Calculated properties

SnCdAg2Se3Te in Ama2, No. 40
functional: PET-OMat-S (machine-learned potential)
volume: 30.5 Å³ per atom

C18H8N4O2 in C2/m, No. 12, 1 GPa
functional: rVV10
volume: 9.1 Å³ per atom
expt.: C18H8N4O2 (C2/m) at ambient pressure: volume = 10.04 Å³/atom (296 K, diffraction)

face-centered cubic Rn, R-3m symmetry prior to optimization
functional: HSE06+D3
volume: 76.8 Å³ per atom

CuAsTe in Pbcn
functional: PET-OMat-S (machine-learned potential)
volume: 25.4 Å³ per atom

C12H8AgN5O3 in C2, No. 5, 1.5 GPa
functional: HSE06+D3(BJ)
volume: 10.1 Å³ per atom
expt.: C12H8AgN5O3 (C2) at ambient pressure: volume = 11.46 Å³/atom (293 K, diffraction)

CoMn5 in Amm2, No. 38
functional: MEAM (force field)
volume: 12.1 Å³ per atom

ordered In0.5Al0.5Te in Cm, No. 8
functional: MACE-MPA-0 (machine-learned potential)
volume: 33.7 Å³ per atom

Sn8PtNi7 in P-3m1, No. 164, -2.25% uniaxial deformation along [1-100]
functional: r2SCAN meta-GGA
volume: 17.3 Å³ per atom

AuAgCu4Y6 in I4/mmm, No. 139
functional: DFT (PBEsol)
volume: 21.0 Å³ per atom

CSi5 in R32, -0.5% biaxial strain in the (0001) plane
functional: DFT (PBEsol)
volume: 15.9 Å³ per atom

NiPtBa2Sb2 in P-6m2, No. 187
functional: r2SCAN meta-GGA
volume: 29.2 Å³ per atom

Ta2GaScO8 in Cm, No. 8
functional: HSE06 hybrid DFT
volume: 13.1 Å³ per atom

In6PtNi3La in Amm2, No. 38
functional: r2SCAN meta-GGA
volume: 19.4 Å³ per atom

Ru2CoPtNi2 in P4mm
functional: PET-OMat-S (machine-learned potential)
volume: 12.6 Å³ per atom

ordered Ge0.9Sn0.1 in I-4, No. 82
functional: DFT (PBEsol)
volume: 24.0 Å³ per atom

ZnPbS2 in R-3m, No. 166, 1.5 GPa
functional: PET-OMat-S (machine-learned potential)
volume: 20.9 Å³ per atom